First-principles data

Q: What does LDA give for SrNiO2 (space group Cmcm)?
A: The theoretical energy gap is 0.0 eV.

Experimentally, AlAs (F-43m) has a band gap of 2.16 eV (cubic, indirect).
Q: What does HSE06@PBE give for AlAs?
A: The theoretical energy gap is 2.1 eV.

As measured, bulk S2Sn (4-layer polytype, P63mc) has a band gap of 2.22 eV (optical absorption).
Q: What does PBE+D3(BJ) give for a sheet of 4H-S2Sn (1 layer)?
A: The theoretical energy gap is 1.6 eV.

Task: estimate the HSE06@PBE result for ordered In0.5Ga0.5S (space group Pmn2_1).
Answer: theoretical energy gap 2.1 eV

Measurements on Al2CdS4 (tetragonal, I-4) find a band gap of 4.2 eV (approximate).
Q: What does WC give for spinel Al2CdS4?
A: The theoretical energy gap is 2.4 eV.

Q: What does LDA give for C3Ga3Sc (space group P-6m2)?
A: The theoretical energy gap is 0.0 eV.

In experiments on bulk O2Ti (rutile, P42/mnm), the band gap is 3.0 eV (bulk).
Task: estimate the r²SCAN result for the (100) surface plane of rutile (O2Ti) (4.6 Å film).
Answer: theoretical energy gap 3.7 eV

Q: What does GW (G₀W₀@PBE) give for ordered Zn0.5Cd0.5Ge0.5Si0.5O3 (space group R3)?
A: The theoretical energy gap is 4.3 eV.

Task: estimate the HSE06 result for a sheet of AlN.
Answer: theoretical energy gap 4.0 eV

Task: estimate the revPBE+D3(BJ) result for a sheet of CaCdH4O4 (space group P2/m) (2 layers).
Answer: theoretical energy gap 3.0 eV

Q: What does LDA give for FeLiSSe(11-20) (space group P3m1) (3.5 Å film) (remark: doubtful)?
A: The theoretical energy gap is 0.0 eV.

Q: What does PBEsol give for a sheet of ordered Sn0.75Ge0.25Te0.5S0.5Se?
A: The theoretical energy gap is 0.0 eV.

Measurements on bulk LaSe (NaCl type, Fm-3m) find a band gap of 0 eV (a metal, no gap).
Task: estimate the PW91 result for rock salt LaSe(001) (space group Fm-3m) (18.3 Å film).
Answer: theoretical energy gap 0.0 eV

Experimentally, bulk Ag2F (P-3m1) has a band gap of 0 eV (a metal, no gap).
Q: What does LDA give for the (11-20) surface of silver subfluoride (Ag2F) (space group P-3m1) (7.4 Å film)?
A: The theoretical energy gap is 0.0 eV.

Task: estimate the HSE06@PBE result for Cd2IP (space group P3m1).
Answer: theoretical energy gap 0.9 eV

Task: estimate the LDA result for ordered Al0.25Ga0.75P (space group P-43m).
Answer: theoretical energy gap 1.5 eV